DFT results

When the (100) surface of Nb2NiGe2 (C2/m) (12.8 Å film) is calculated with HSE06, the calculated band gap is 0.0 eV.
We ran HLE17 on the (100) surface of ZrPd2Cu (Pmmn) (9.1 Å film) and found that its calculated band gap is 0.0 eV.
We ran r²SCAN on the (100) facet of indium selenide In3Se2 (#43) (12.1 Å slab) (remark: doubtful: so small a gap may close between the k-points) and found that its calculated band gap is 0.0 eV.
We ran HSE06 on the (11-20) facet of intermetallic Ru2Co (#187) (7.9 Å slab) and found that its calculated band gap is 0.0 eV.
When Ca4GeS5 (I4) is calculated with LDA, the calculated band gap is 1.7 eV.
When tantalum monoboride (#225) is calculated with HSE06, the calculated band gap is 0.0 eV. In experiments on TaB (Cmcm), the band gap is 0 eV (a metal, no gap).
When intermetallic PtAgBi2 (#164) is calculated with mBEEF, the calculated band gap is 0.0 eV.
When Zn4S3Te (#121) is calculated with DD-r²SCANH, the calculated band gap is 3.1 eV.
We ran r²SCAN on the (100) surface of Cd5S3Te2 (Imm2) (8.6 Å film) and found that its calculated band gap is 2.0 eV. Measurements on CdS0.6Te0.4 (alloy) find an optical gap of 1.54 eV (film, direct allowed transition, Tauc plot).
When the (100) facet of intermetallic Co2NiAg (#139) (3.6 Å slab) is calculated with HSE06, the calculated band gap is 0.0 eV.
We ran BLYP on the (001) surface of Ag3Te2 (P-421m) (15.4 Å film) and found that its calculated band gap is 0.0 eV.
We ran HSE06 on the (100) facet of intermetallic Zr2CoGa (#11) (10.2 Å slab) and found that its calculated band gap is 0.0 eV.
We ran r²SCAN on the (100) facet of nickel gallium antimonide Ni5Ga2Sb (#139) (3.7 Å slab) and found that its calculated band gap is 0.0 eV.
We ran HISS+SOC on a film, in (110) orientation, of BeGeN2 (thickness t ≈ 7 Å (ordered-cell indices)) and found that its calculated band gap is 3.8 eV.
We ran HSE06 on AcCdAsO (#129) and found that its calculated band gap is 1.7 eV.
When a film, in (100) orientation, of intermetallic TaCo2Ni (film thickness ~9 Å) is calculated with r²SCAN, the calculated band gap is 0.0 eV.
When BaLaNSe (#29) is calculated with sX-LDA, the calculated band gap is 1.7 eV.
We ran LDA on the (010) surface of AgGaSTe (Cc) (8.4 Å film) and found that its calculated band gap is 1.2 eV.
We ran r²SCAN+rVV10 on the (001) facet of copper zirconium sulfide Cu2ZrS3 (#12) (6.4 Å slab) and found that its calculated band gap is 0.6 eV.
When the (11-20) facet of HfZrSbAs (#187) (9.7 Å slab) is calculated with HSE06, the calculated band gap is 0.0 eV.
When the potassium rubidium lithium telluride KRb3Li4Te4 (#107) is calculated with PBEsol, the calculated band gap is 2.3 eV.
When the cadmium zinc mercury telluride Cd4ZnHgTe6 (#1) is calculated with GW (G0W0@r²SCAN), the calculated band gap is 1.3 eV.
We ran LDA+U on the (100) surface of SrCaTi2O6 (I-42m) (8.1 Å film) and found that its calculated band gap is 2.7 eV.
When ZnGa2Se3Te (#5) is calculated with SCAN, the calculated band gap is 1.3 eV.
We ran HSE06 on Ca4Mg4SiGe3 (#107) and found that its calculated band gap is 0.5 eV.
When the potassium zinc antimonide KZnSb (#187) is calculated with r²SCAN+SOC, the calculated band gap is 0.7 eV.
When the (110) surface of M-type GdTaO4 (C2/c) (14.4 Å film) is calculated with r²SCAN, the calculated band gap is 4.2 eV.
When strontia (#194) is calculated with HSE06, the calculated band gap is 4.0 eV. In experiments on SrO (Fm-3m), the band gap is 5.7 eV.
We ran r²SCAN on the (10-10) surface of V4Au2CN (P-3m1) (12.6 Å film) and found that its calculated band gap is 0.0 eV.
When the (101) facet of copper aluminium diselenide (#84) (12.5 Å slab) is calculated with HSE06, the calculated band gap is 3.5 eV. Experiment gives bulk CuAlSe2 (chalcopyrite, I-42d) a band gap of 2.67 eV (298 K).
We ran PBEsol on the manganese cobalt germanide Mn6CoGe (#12) and found that its calculated band gap is 0.0 eV.
We ran BEEF-vdW on MnPtAl (P63/mmc) and found that its calculated band gap is 0.0 eV.